DFT results

According to DFT (PBEsol), TiCrCoNiSb2 (space group R3m) (2 + 2 superlattice) has a density of states within about 0.4 eV of the Fermi energy of 0.522 states/eV per atom, a DOS spin polarization near E$_{F}$ of 84.86 % and a largest atomic spin magnetic moment of 3.150 μB.
At the DFT (PBEsol) level, ZnGeAsP (space group I2$_{1}$2$_{1}$2$_{1}$) (1 + 1 superlattice) shows an average electron effective mass of 0.06 m0.
According to PBE+D3(BJ), a two-dimensional structure of NbSSe has a unit-cell parameter a of 3.371 Å, an average nearest-neighbor distance ⟨d$_{NN}$⟩ of 2.510 Å and an out-of-plane distance between the outermost atoms of 3.243 Å.
At the DFT (PBEsol) level, β-TeO$_{3}$ shows an average volume per atom of 11.7 Å³/atom. In the lab, it shows a volume of 11.27 Å³/atom (diffraction).
According to DFT (PBEsol), Ga$_{2}$AlInN$_{2}$As$_{2}$ (space group P3m1) (1 + 1 superlattice) has a density of states within about 0.4 eV of the Fermi energy of 0.225 states/eV per atom.
At the DFT (r2SCAN) level, Ta$_{2}$CuAgS$_{4}$ (tantalum copper silver sulfide) (space group P3m1) (1 + 1 superlattice) shows a density of states within about 0.4 eV of the Fermi energy of 0.101 states/eV per atom.
At the DFT (r2SCAN) level, Al$_{2}$SbAs (space group P$\bar{4}$m2) (1 + 1 superlattice) shows a hole conductivity effective mass (directional harmonic mean) of 0.223 m0, a G$_{VRH}$ of 37.82 GPa and a polycrystalline Young's modulus (Hill) of 94.91 GPa.
At the MACE-MPA-0 (machine-learned potential) level, In$_{2}$NAs (space group P$\bar{4}$m2) shows an E$_{f}$ of 0.06 eV atom⁻¹.
At the DFT (r2SCAN) level, rock-salt AgCl (space group Fm-3m) (remark: doubtful: it includes the strain energy of another functional's geometry) shows an E$_{f}$ of -0.63 eV atom⁻¹. Experiment gives AgCl (Fm-3m) a formation enthalpy of -127.1 kJ/mol, or -0.6587 eV/atom (chlorargyrite, 298.15 K).
According to B3PW91, monoclinic Sn2Ge2SSeTe2 (space group Pm) ((2+2) SL) has a computed energy gap of 1.18 eV.
At the MACE-MPA-0 (machine-learned potential) level, Fe2Pt4CuNi (space group P4/mmm) (1 + 1 superlattice) (remark: not the ground state) shows a G$_{VRH}$ of 83.20 GPa, a polycrystalline Young's modulus (Hill) of 221.0 GPa, an elastic stiffness constant C$_{11}$ of 355.1 GPa, an elastic stiffness constant C$_{12}$ of 126.0 GPa, an elastic stiffness constant C$_{13}$ of 180.7 GPa and an elastic stiffness constant C$_{33}$ of 254.1 GPa.
At the PBE+D4 level, a two-dimensional structure of GaS (gallium sulfide) (two layers, parallel, S over Ga) shows an E$_{vac}$ − E$_{VBM}$ of 5.97 eV.
According to SCAN, a two-dimensional structure of WTe$_{2}$ (tungsten telluride) (two layers, turned 180°, Te over a hollow) has a computed minimum direct energy gap of 1.176 eV.
At the PET-MAD-S 1.6 (machine-learned potential) level, Cs$_{4}$LiAgBi$_{2}$ intermetallic (space group C2/m) (1 + 1 superlattice) shows an E$_{f}$ of -0.50 eV atom⁻¹.
At the PET-MAD-S 1.6 (machine-learned potential) level, In$_{2}$PSb (space group P$\bar{4}$m2) shows an elastic stiffness constant C$_{44}$ of 32.29 GPa and a maximum zone-centre vibrational frequency of the computational cell of 278.9 1/cm.
At the LAK level, zinc-blende SiGe (space group F-43m) (1 + 1 superlattice) shows a compression modulus of 81 GPa.
According to DFT (PBEsol), CoIrAl$_{2}$ intermetallic (space group P4/mmm) has a density of states within about 0.4 eV of the Fermi energy of 0.344 states/eV per atom and a DOS spin polarization near E$_{F}$ of 10.44 %.
According to MS2, zinc-blende GaAs (space group F-43m) has an average volume per atom of 23.0 Å³/atom. Experiment gives GaAs (F-43m) a volume of 22.59 Å³/atom (diffraction).
At the DFT (PBEsol) level, CdHgZn$_{2}$S$_{2}$Se$_{2}$ (space group P3m1) (1 + 1 superlattice) shows an average volume per atom of 23.7 Å³/atom.
According to DFT (PBEsol), cubic SrZrO$_{3}$ has an average electron effective mass of 0.49 m0.
At the hybrid DFT (HSE06) level, SiGeO$_{4}$ (space group F$\bar{4}$3m) (1 + 1 superlattice) shows a computed energy gap of 6.05 eV.
At the DFT (r2SCAN) level, SnGe (tin germanide) (space group R$\bar{3}$m) shows a density of states within about 0.4 eV of the Fermi energy of 0.152 states/eV per atom.
At the WC level, Co$_{2}$AuZn intermetallic (space group C2/m) shows a density of states within about 0.4 eV of the Fermi energy of 1.034 states/eV per atom, a DOS spin polarization near E$_{F}$ of -62.98 % and a largest atomic spin magnetic moment of 1.509 μB.
At the DFT (PBE) level, Rh (space group Fm-3m) shows a density of states within about 0.4 eV of the Fermi energy of 1.355 states/eV per atom.